First-principles data

Task: estimate the GGA-PBEsol result for Ti5Co11 (space group P4mm) (+0.8% biaxial strain in the (100) plane).
Answer: total magnetic moment per atom 0.4 μB per atom

Task: estimate the GGA-PBE result for Co2PBr (space group R3m).
Answer: total magnetic moment per atom 0.4 μB per atom

Task: estimate the DFT-LDA result for NiCl2 (space group Fm-3m).
Answer: total magnetic moment per atom 0.7 μB per atom

Task: estimate the optB88-vdW result for Sr2RuNbO6 (space group I4/m).
Answer: total magnetic moment per atom 0.1 μB per atom

Q: What does GGA-PBEsol give for Ba6VSiO10 (space group I-42m)?
A: The total magnetic moment per atom is 0.1 μB per atom.

Task: estimate the LDA+U result for Cu2ZnSnO4 (space group P-3m1).
Answer: total magnetic moment per atom 0.0 μB per atom

Q: What does GGA-PBE give for cubic Laves phase EuPd2?
A: The total magnetic moment per atom is 2.3 μB per atom.
Experimentally, it has a net moment of 2.33 μB/atom (by magnetisation measurements, on a single crystal).

Task: estimate the SCAN result for MnI2 (space group C2/m) (+1.6% uniaxial strain along [010]).
Answer: total magnetic moment per atom 0.0 μB per atom

Q: What does r²SCAN give for CrFePtNi (space group Pmm2) (+0.75% biaxial strain in the (100) plane)?
A: The total magnetic moment per atom is 0.0 μB per atom.

Task: estimate the r²SCAN result for Co2NiZn (space group P4/mmm).
Answer: total magnetic moment per atom 1.0 μB per atom

Q: What does TPSS give for HfCoVSi2 (space group I-4m2)?
A: The total magnetic moment per atom is 0.4 μB per atom.

Task: estimate the RPBE+D3 result for CdCuO2 (space group P3m1).
Answer: total magnetic moment per atom 0.2 μB per atom

Task: estimate the WC result for rock salt ErS (+2.4% uniaxial strain along [001], other dimensions held) (remark: not the ground state).
Answer: total magnetic moment per atom 1.1 μB per atom

Task: estimate the r²SCAN result for TaWCrN3 (space group P3m1).
Answer: total magnetic moment per atom 0.4 μB per atom

Task: estimate the GGA-PBEsol result for Fe3Ni3Se4 (space group Cm).
Answer: total magnetic moment per atom 0.9 μB per atom

Task: estimate the r²SCAN result for KFeSe2O8 (space group P321).
Answer: total magnetic moment per atom 0.4 μB per atom

Q: What does SCAN give for L12 VPd3 (remark: not the ground state)?
A: The total magnetic moment per atom is 0.3 μB per atom.

Task: estimate the LAK result for K2CuF4 (space group Fmmm) (remark: not the ground state).
Answer: total magnetic moment per atom 0.0 μB per atom

Q: What does DFT-LDA give for Ti3Mn3InAs (space group Amm2)?
A: The total magnetic moment per atom is 0.5 μB per atom.

Q: What does PBE+D3(BJ) give for VSeTe (space group P-6m2) (P-6m2 order with 30% unlike pairs)?
A: The total magnetic moment per atom is 0.3 μB per atom.

Task: estimate the GGA-PBEsol result for CoCrGe2 (space group P21) (-3% uniaxial strain along [001]).
Answer: total magnetic moment per atom 0.2 μB per atom

Q: What does GGA-PBE give for NbCoAl (space group Amm2)?
A: The total magnetic moment per atom is 0.0 μB per atom.

Task: estimate the GGA-PBEsol result for Mn4GaAlB4 (space group Cmmm).
Answer: total magnetic moment per atom 0.1 μB per atom

Q: What does rSCAN give for Ba3RuMn2O9 (space group R3m)?
A: The total magnetic moment per atom is 0.1 μB per atom.